DFT (r2SCAN) gives a Sb atom occupying a Se lattice site (next to 4 La and 1 Se) in lanthanum diselenide [C2/m] (site fraction 1/16) a calculated largest energy gap near the Fermi level of 0.819 eV and a calculated occupied-unoccupied gap of 0.054 eV. Measurements on LaSe2 (P21/c) find a band gap of 1.06 eV (film, optical transmission).
DFT (r2SCAN) gives MnFe$_{3}$Ni [R3m] a near-Fermi-level density of states (DOS, window half-width ≈ 0.2 eV) of 0.868 states/eV per atom, a spin polarisation near the Fermi level of -33.26 % and a maximum spin magnetic moment on a single atom of 2.713 μB.
HISS gives a (100)-oriented film of Na$_{3}$H$_{2}$I (slab thickness of about 9 Å, indexed in the ordered cell, Na atoms nearest the surface replaced with Rb) a calculated E$_{g}$^dir of 3.926 eV.
DFT (PBEsol) gives a Li atom occupying a Cu lattice site in Sc$_{3}$Cu$_{4}$Ge$_{4}$ [Immm] (25% Li doping) a near-Fermi-level density of states (DOS, window half-width ≈ 0.4 eV) of 0.264 states/eV per atom.
hybrid DFT (HSE06) gives a Cd atom occupying a Pd lattice site in ScZr$_{2}$PdCu$_{2}$Al$_{3}$ [Amm2] (site fraction 1/4) a near-Fermi-level density of states (DOS, window half-width ≈ 0.4 eV) of 0.467 states/eV per atom.
TPSSh predicts that a Te atom occupying a Se lattice site (site 2 of 7) in Be$_{3}$Cd$_{2}$Zn$_{2}$Se$_{7}$ [Cm] (site fraction 1/21) has a calculated largest energy gap near the Fermi level of 2.054 eV and a calculated occupied-unoccupied gap of 2.054 eV.
hybrid DFT (HSE06) predicts that the (010) facet of lithium metaplumbate [C2/c] (9.3 Å thick film) has a calculated electronic band gap of 2.85 eV.
DFT (r2SCAN) gives a neutral Zr vacancy (4-fold site) in Zr6SnBi2 [P31m] (27-atom cell) a near-Fermi-level density of states (DOS, window half-width ≈ 0.4 eV) of 0.621 states/eV per atom.
GW (G0W0@r²SCAN) gives N substituting for O (N_O) in ZnBe₂BaB₂O₆F₂ [P3̄, #147] (dopant: N, 16.7%) a calculated largest energy gap near the Fermi level of 3.750 eV and a calculated occupied-unoccupied gap of 3.750 eV.
DFT (PBEsol) gives AgAu3In8 [P422] a mean atomic volume of 21.7 Å^3/atom.
hybrid DFT (HSE06) gives a (0001) film of LaBr3 (about 11 Å thick, with I for the outermost Br) a calculated electronic band gap of 3.86 eV.
PET-OMat-S (machine-learned potential) gives a neutral Pt antisite on the Ni site (next to 4 Co, 4 Ni and 4 Pt) in FeCo$_{2}$PtNi$_{4}$ [P4mm] (32-site supercell, all Δμ = 0 relative to the elemental phases) an E$_{f}$ of 0.18 eV.
optB86b-vdW predicts that SrSnS$_{2}$ [Cm] (remark: doubtful: it includes the strain energy of another functional's geometry) has a formation energy per atom of -1.49 eV per atom.
MACE-MPA-0 (machine-learned potential) gives the (110) facet of La$_{2}$AgCu [Pmc2$_{1}$] (11.0 Å thick film) a surface energy γ of 0.80 J m⁻².
hybrid DFT (HSE06) predicts that a Se atom occupying a Te lattice site in Ga$_{4}$SnSb$_{2}$Te [I$\bar{4}$2m] (site fraction 1/4) has a ΔE$_{sub}$ of -0.19 eV.
hybrid DFT (HSE06) gives K$_{2}$YO$_{6}$I [Fm$\bar{3}$m] a calculated electronic band gap of 4.40 eV.